crystal  symmetry  case  measured  theory  E_form [eV atom⁻¹]
tetragonal ZrB₄  P4/mbm  non-spin-polarized  -  r²SCAN+rVV10  -0.42
monoclinic NiTaNa₂Se₄  C2/c  -  -  r²SCAN+rVV10  -0.89
high-temperature hexagonal barium aluminate  -  -  BaAl2O4 (P63): formation enthalpy = -2324 kJ/mol (298 K, Kubaschewski's thermochemical tables)  r2SCAN  -3.32
cubic niobium monoboride  Fm-3m  non-spin-polarized  -  r2SCAN  -0.68
Cu4O(AsO4)2  P-1  -  -  r2SCAN  -1.02
tetragonal CrAl₆Ca₄O₁₆  I-4  -  -  r2SCAN  -3.13
Ga8P8Se31S  P1  -  -  optB86b-vdW  -0.24
Ti2PtN  Cmcm  -  -  PBEsol  -1.44
calcium oxide  -  -  formation enthalpy = -635.09 kJ/mol (lime, 298 K, calorimetry)  r²SCAN+rVV10  -3.28
trigonal TiTeSe  P3m1  -  -  r²SCAN+rVV10  -1.07
monoclinic Li₅GeP₃  C2/c  -  -  r2SCAN  -0.60
monoclinic Zr₃Hf₄C₄N₄  C2/m  non-spin-polarized  -  r2SCAN  -1.21